Formation energy: theory against experiment

CrF5 (Pbcm): experiment: -1244 kJ/mol, or -2.149 eV per atom (formation enthalpy, give or take 0.021, at 298 K, from gas-phase and heterogeneous equilibria) | calculated: rVV10 -2.336 eV/atom; r2SCAN+rVV10 -2.438 eV/atom; r2SCAN+U+rVV10 -2.287 eV/atom
KHg2 (Imma): experiment: -18.5 kcal/mol, or -0.267 eV/atom (formation enthalpy, orthorhombic, 298 K); -20 kcal/mol, or -0.289 eV/atom (formation enthalpy, 298 K) | calculated: MACE-MPA-0 (machine-learned potential) -0.282 eV/atom; DFT-PBE -0.283 eV/atom; DFT (r2SCAN) -0.3 eV/atom; SevenNet-0 (machine-learned potential) -0.295 eV/atom; revPBE -0.289 eV/atom; PET-MAD-S 1.6 (machine-learned potential) -0.295 eV/atom; PET-OMAD-S (machine-learned potential) -0.27 eV/atom; DFT-PBEsol -0.266 eV/atom
Au2Pb (Fd-3m): experiment: -9.29 kJ/mol, or -0.0321 eV per atom (formation enthalpy, at 298 K, by solution calorimetry in liquid lead); -9.3 kJ/mol, or -0.03213 eV/atom (formation enthalpy, 298 K, drop solution calorimetry in liquid lead); -1.2 kJ/mol, or -0.0043 eV/atom (formation enthalpy, MgCu2 type (C15), 298 K) | calculated: PET-MAD-S 1.6 (machine-learned potential) -0.052 eV/atom; DFT (r2SCAN) -0.058 eV/atom; PET-OMat-S (machine-learned potential) -0.086 eV/atom; SevenNet-0 (machine-learned potential) -0.082 eV/atom
NaCl-type PuSb: experiment: -150 kJ/mol, or -0.77732 eV/atom (formation enthalpy, 298 K) | calculated: MS1 -0.695 eV/atom; DFT-PBEsol -0.713 eV/atom; DFT (r2SCAN) -1.047 eV/atom; r2SCAN+rVV10 -0.962 eV/atom; optPBE-vdW -0.775 eV/atom; MACE-MPA-0 (machine-learned potential) -0.699 eV/atom; TM -0.815 eV/atom; DFT (LDA) -0.6 eV/atom
C14 Laves phase BaMg2: experiment: -6.4 kJ/mol, or -0.022 eV/atom (formation enthalpy, MgZn2 type (C14), 298 K) | calculated: DFT (LDA) -0.112 eV/atom; DFT (r2SCAN) -0.097 eV/atom; revTPSS -0.1 eV/atom; DFT-PBEsol -0.104 eV/atom; r2SCANh -0.096 eV/atom; PET-MAD-S 1.6 (machine-learned potential) -0.132 eV/atom; MACE-MPA-0 (machine-learned potential) -0.083 eV/atom; DFT-PBE -0.089 eV/atom
L10 CuAu (P4/mmm): experiment: -18 kJ/mol, or -0.0932 eV per atom (formation enthalpy, at 320 K, by liquid tin solution calorimetry) | calculated: r2SCAN+rVV10 -0.055 eV/atom; DFT (r2SCAN) -0.055 eV/atom; MACE-MPA-0 (machine-learned potential) -0.047 eV/atom; SevenNet-0 (machine-learned potential) -0.045 eV/atom; DFT (LDA) -0.061 eV/atom; hybrid DFT (HSE06) -0.09 eV/atom; DFT-PBEsol -0.062 eV/atom; RPA@r2SCAN -0.075 eV/atom
RhHg2 (P4/mmm): experiment: -13.6 kcal/mol, or -0.197 eV/atom (formation enthalpy, vapour pressure) | calculated: rev-vdW-DF2 0.019 eV/atom; DFT-PBE -0.017 eV/atom; DFT (r2SCAN) -0.053 eV/atom; r2SCAN+rVV10 -0.049 eV/atom
NiBi3 (Pnma): experiment: -8.001 kJ/mol, or -0.02073 eV/atom (formation enthalpy, 298.15 K, solution calorimetry in liquid Bi) | calculated: MACE-MPA-0 (machine-learned potential) -0.052 eV/atom; r2SCAN+rVV10 0.011 eV/atom; revTPSS -0.08 eV/atom; DFT (r2SCAN) 0.026 eV/atom
rhodonite (MnSiO3) (P-1): experiment: -302.5 kcal/mol, or -2.624 eV/atom (formation enthalpy, 298 K) | calculated: r2SCAN+U -2.71 eV/atom
zircon-type USiO4: experiment: -1970 kJ/mol, or -3.403 eV/atom (formation enthalpy, powder, 298 K, oxide melt solution calorimetry) | calculated: DFT-PBEsol -2.98 eV/atom; r2SCAN+U -3.413 eV/atom; SevenNet-l3i5 (machine-learned potential) -2.982 eV/atom; DFT (r2SCAN) -3.35 eV/atom
hexagonal La2O2S (P-3m1): experiment: -1724 kJ/mol, or -3.573 eV/atom (formation enthalpy, powder, average of compiled experimental values) | calculated: r2SCAN+rVV10 -3.499 eV/atom; DFT (r2SCAN) -3.46 eV/atom; hybrid DFT (HSE06) -3.326 eV/atom; DFT (LDA) -3.391 eV/atom; r2SCANh -3.504 eV/atom; vdW-DF-cx -3.399 eV/atom; DFT-PBE -3.164 eV/atom; PBE0 -3.366 eV/atom
Nowotny–Juza LiZnN: experiment: -137 kJ/mol, or -0.475 eV/atom (formation enthalpy, powder, high-temperature oxide melt drop solution calorimetry) | calculated: DFT (LDA) -0.525 eV/atom; DFT (r2SCAN) -0.389 eV/atom; hybrid DFT (HSE06) -0.301 eV/atom; DFT-PBE -0.262 eV/atom; revPBE+D3 -0.38 eV/atom; PBE0 -0.31 eV/atom; r2SCANh -0.397 eV/atom; WC -0.31 eV/atom
B2 ZrCo (Pm-3m): experiment: -71.6 kJ/mol, or -0.371 eV/atom (formation enthalpy, 298 K, direct synthesis calorimetry) | calculated: hybrid DFT (HSE06) -0.448 eV/atom; DFT (r2SCAN) -0.318 eV/atom; revTPSS -0.302 eV/atom; revPBE -0.303 eV/atom; r2SCAN+D4 -0.306 eV/atom; DFT-PBE -0.307 eV/atom; DFT-PBEsol -0.297 eV/atom; PBE0 -0.461 eV/atom
CaC2-I (I4/mmm): experiment: -59.8 kJ/mol, or -0.207 eV/atom (formation enthalpy, C11, 298 K); -62.7 kJ/mol, or -0.217 eV/atom (formation enthalpy, 298 K); -14.1 kcal/mol, or -0.204 eV/atom (formation enthalpy, tetragonal); -14.5 kcal/mol, or -0.21 eV/atom (formation enthalpy, 298 K) | calculated: DFT (LDA) 0.167 eV/atom; DFT (r2SCAN) -0.213 eV/atom; SCAN -0.186 eV/atom; PET-OMAD-S (machine-learned potential) 0.068 eV/atom; DFT-PBEsol 0.072 eV/atom; optB88-vdW -0.253 eV/atom; DFT-PBE -0.067 eV/atom; SevenNet-l3i5 (machine-learned potential) -0.068 eV/atom
Zr5Al3 (I4/mcm): experiment: -384 kJ/mol, or -0.4975 eV/atom (formation enthalpy, Knudsen effusion) | calculated: MACE-MPA-0 (machine-learned potential) -0.385 eV/atom; GAM -0.391 eV/atom; DFT (r2SCAN) -0.428 eV/atom; DFT-PBE -0.376 eV/atom; DFT-PBEsol -0.376 eV/atom; PET-OMat-S (machine-learned potential) -0.371 eV/atom
Gd(NO3)3·6H2O (P-1): experiment: -3038 kJ/mol for Gd(NO3)3(H2O)6, or -1.016 eV/atom (formation enthalpy, triclinic); -3059.8 kJ/mol for Gd(NO3)3(H2O)6, or -1.023 eV/atom (formation enthalpy, hexahydrate) | calculated: r2SCAN+rVV10 -1.092 eV/atom